DFT results

[EAM (force field)] CoPt3 in Pm-3m, no. 221: G_VRH = 80.78 GPa, isotropic Young's modulus in the Voigt–Reuss–Hill (VRH) scheme = 221.3 GPa, elastic stiffness constant C11 = 356.6 GPa, elastic stiffness constant C12 = 246.0 GPa, elastic stiffness constant C44 = 104.1 GPa, Poisson's ratio from the Hill-averaged bulk and shear moduli = 0.370; vs measured: C11 297 GPa (L12 ordered (Cu3Au type), single crystal, 300 K, inelastic neutron scattering), C44 102 GPa (L12 ordered (Cu3Au type), single crystal, 300 K, inelastic neutron scattering)
[GGA-PBEsol] MgScRhPt in P4/nmm, no. 129 (remark: doubtful): energy difference ΔE with respect to the F-43m ordered configuration = -15.36 meV per atom
[GGA-PBEsol] LaY2Lu3O9 in Cm (remark: doubtful): hole eff. mass (directional harmonic avg.) = 2.298 mₑ
[PET-OMat-S (machine-learned potential)] Mn2MoN in R-3m, no. 166 (remark: not the ground state; without LO-TO splitting): highest Γ-point phonon frequency = 516 cm⁻¹
[GGA-PBEsol] MgZnS2 in Pmc2_1, no. 26, uniaxially strained by -2.4% along [010]: calculated smallest valence-to-conduction band gap at the same k-point = 2.540 eV
[optB86b-vdW] CuNiAl12 in R-3, no. 148: electronic density of states near the Fermi level (within about 0.4 eV) = 0.393 states/eV per atom
[r²SCAN] FeNi7B4 in Cmm2, no. 35: longitudinal sound velocity v_l (polycrystalline) = 7.134 km/s, aggregate shear-wave velocity V_S = 3.712 km/s, Debye temperature Θ_D from the average sound velocity = 603.1 K
[WC] RbAgC2 in P42/mmc: conduction-band effective mass = 0.45 mₑ
[r²SCAN] Al3BAs4 in Cm, no. 8: aggregate shear-wave velocity V_S = 3.678 km/s, Debye temperature Θ_D from the average sound velocity = 443.7 K
[MACE-MPA-0 (machine-learned potential)] CrAuPd6 in P4/mmm, no. 123 (remark: not the ground state): lowest zone-center optical phonon frequency (negative if imaginary) = 84.54 cm⁻¹
[GGA-PBEsol] cubic CaVO3 in Pm-3m, no. 221, in the SrVO3 lattice: mean nearest-neighbour distance = 2.070 Å, average distance from the Ca site to its 12 nearest neighbors = 2.704 Å
[MACE-MPA-0 (machine-learned potential)] SrEuPd2As2 in Imm2: formation energy from the elements = -1.00 eV atom⁻¹
[WC] Sn2Cd2S3Se in Pmm2, no. 25: atomic volume = 29.4 Å³/atom
[HSE06] MnRh2In in P4/mmm, no. 123: atomic volume = 15.4 Å³/atom
[PET-MAD-S 1.6+D3(BJ) (machine-learned potential)] C2H6Cl2SO in P2_1, no. 4, under an applied pressure of 6 GPa: lowest zone-center optical phonon frequency (negative if imaginary) = 56.61 cm⁻¹
[PBEsol+DMFT] MnAu9Cu2 in P4/mmm, at 15 GPa: calculated E_g = 0.00 eV
[r2SCAN+D3(BJ)] HgInTeI in P3m1, +0.8% biaxial strain in the (0001) plane: hole eff. mass (directional harmonic avg.) = 0.337 mₑ, energy relative to the unstrained structure = 0.680 meV per atom, avg. in-plane stress (+ = tension) = 0.366 GPa
[LDA] CsLiHgTe2 in I-4m2, no. 119 (remark: without LO-TO splitting): highest Γ-point phonon frequency = 276 cm⁻¹
[PET-OMat-S+D3(BJ) (machine-learned potential)] InGa7Se7S in P3m1, no. 156, under an applied pressure of 4.5 GPa: atomic volume = 22.3 Å³/atom
[GGA-PBEsol] MgCu8 in I4/mmm, no. 139: atomic volume = 12.0 Å³/atom
[MACE-MPA-0+D3(BJ) (machine-learned potential)] W2S2SeTe in P3m1, no. 156: atomic volume = 20.2 Å³/atom
[rev-vdW-DF2] Zr3Se5Te in R3, no. 146, (0001) in-plane biaxial strain of -1.5%: electronic density of states near the Fermi level (within about 0.2 eV) = 0.135 states/eV per atom, energy relative to the unstrained structure = 4.346 meV per atom, avg. in-plane stress (+ = tension) = -1.720 GPa
[HSE06] CuBS2 in P2_1, no. 4: formation energy from the elements = -0.37 eV atom⁻¹
[GGA-PBEsol] Ti2NbTe4 in C2/m, +2.25% biaxial strain in the (001) plane, other dimensions held: mean nearest-neighbour distance = 2.758 Å, distance from niobium to the closest atom in its first coordination shell = 2.769 Å, longest Nb–neighbour distance in the first coordination sphere = 3.203 Å